Calculated properties

With PBEsol, we obtain for gallium at the aluminum position in Pt2PdAl (space group P4/mbm) (sublattice concentration 1/8) a substitutional energy of 0.82 eV.
With r2SCAN+D3(BJ), we obtain for LuSb5TeO12 (space group P1) a m_e* of 1.40 m_e.
Calculations on BaMg (space group Pmma) with PBEsol yield a mean atomic volume of 39.3 Å³/atom.
Calculations on the (010) surface plane of Cr2O3 (space group Immm) (7.7 Å thick layer) with PBEsol+DMFT (remark: not the ground state) yield a maximum long-time d-shell magnetic moment in the paramagnetic phase of 2.892 μ_B and a maximum equal-time d-shell moment of 3.034 μ_B.
Calculations on AgCu2AlS4 (space group I-42m) with PBEsol yield a DOS within ~0.4 eV of E_F of 0.615 states/eV per atom.
Calculations on the (100) surface of Ca2CuO2Cl2 (space group I4/mmm) (7.6 Å film) with HSEsol yield a DOS within ~0.2 eV of E_F of 0.211 states/eV per atom.
With r2SCAN, we obtain for MnCo3B2 (space group Fmm2) a net spin moment of 1.09 Bohr magnetons per atom.
Calculations on NbRh (space group Pmma) with HSE06 (remark: doubtful: it includes the strain energy of another functional's geometry) yield a formation energy per atom of -0.54 eV per atom.
With r2SCAN, we obtain for the (010) surface plane of FeB4 (space group Pnnm) (5.3 Å thick layer) a calculated band gap E_g of 0.00 eV. In experiments on bulk FeB4 (Pnnm), the band gap is 0 eV (a metal, no gap).
With PET-OMAD-S (machine-learned potential), we obtain for tungsten at the niobium position in Nb2Pd9Bi (space group P4/mmm) (sublattice concentration 1/4) a substitutional energy of 1.83 eV.
With HSE12+SOC, we obtain for a (0001) film of MgAg3In3 (about 11 Å thick (on the ordered crystal's own axes), with Sn for the outermost In) (remark: doubtful: this k-mesh is coarse for a metal) a work function Φ of 4.68 eV.
Calculations on a neutral copper antisite on the gallium site in CuCd2GaS4 (space group Cm) (32 atoms per supercell) with r2SCAN yield an average outward relaxation of the first-neighbor shell around the defect of 0.001 Å and a largest displacement magnitude among host-lattice atoms of 0.103 Å.
Calculations on a neutral vacant platinum site in SrPt2O6 (space group P-31m) (27 atoms per supercell) with PBEsol yield a DOS within ~0.4 eV of E_F of 0.845 states/eV per atom.
Calculations on the (10-10) surface plane of PdNi2Au3Sn6 (space group P-3m1) (10.7 Å thick layer) with r2SCAN yield a work function Φ of 4.46 eV.
Calculations on the (10-10) surface of Ti2TaZn6 (space group P6/mmm) (6.3 Å film) with HSE06 yield a calculated band gap E_g of 0.00 eV.
Calculations on VPO5 (space group P4/nmm) with r2SCAN yield a formation energy per atom of -2.47 eV per atom. Experiment gives VPO5 (phase not stated) a formation enthalpy of -1658.5 kJ/mol, or -2.4556 eV/atom (298 K).
Calculations on ordered In0.5Ga0.5Se0.875Te0.125 (space group Pm) with r2SCAN+D3(BJ) yield a unit-cell parameter a of 6.799 Å, a lattice constant b of 3.926 Å and a unit-cell parameter c of 16.69 Å.
With r2SCAN+D3(BJ), we obtain for 1T-TaTe2 (space group P-3m1) a unit-cell parameter a of 3.696 Å, a unit-cell parameter c of 6.894 Å, a calculated density of 8.879 g/cc, an average nearest-neighbour interatomic distance of 2.788 Å and an average interlayer spacing of 6.894 Å. Measurements on TaTe2 (C2/m) find a density of 9.4 g/cm³. Measurements on TaTe2 (P-3m1) find a = 3.7 Å (film, 1 layer, RHEED at room temperature).
Calculations on Cd2Hg4Se3S3 (space group P1) with Stillinger-Weber (force field) yield a bulk modulus B_0 of 59 GPa.
Calculations on ordered Mg0.5Zn0.5Na2SiSe4 (space group Amm2) with PBEsol yield a calculated density of 3.400 g/cc, an average nearest-neighbour interatomic distance of 2.448 Å, a unit-cell parameter a of 7.910 Å, a lattice constant b of 7.902 Å, a unit-cell parameter c of 13.59 Å and a mean separation ⟨d⟩ between magnesium and its 4 closest neighbors of 2.587 Å.
With r2SCAN, we obtain for the (110) surface plane of YSc2InN4 (space group Imma) (11.5 Å thick layer) a calculated band gap E_g of 1.58 eV.
With r2SCAN, we obtain for YScAuAg (space group P4mm) a DOS within ~0.2 eV of E_F of 0.630 states/eV per atom and a ⟨v_F⟩ of 5.001 10⁵ m/s.
With r2SCAN, we obtain for a neutral vacant calcium site (site 2 of 2) in SrCa2YPt (space group P4/mmm) (30 atoms per supercell) a DOS within ~0.4 eV of E_F of 0.830 states/eV per atom.
Calculations on Ba2Rh5Ge4 (space group Fmmm) with BEEF-vdW yield a DOS within ~0.4 eV of E_F of 0.429 states/eV per atom.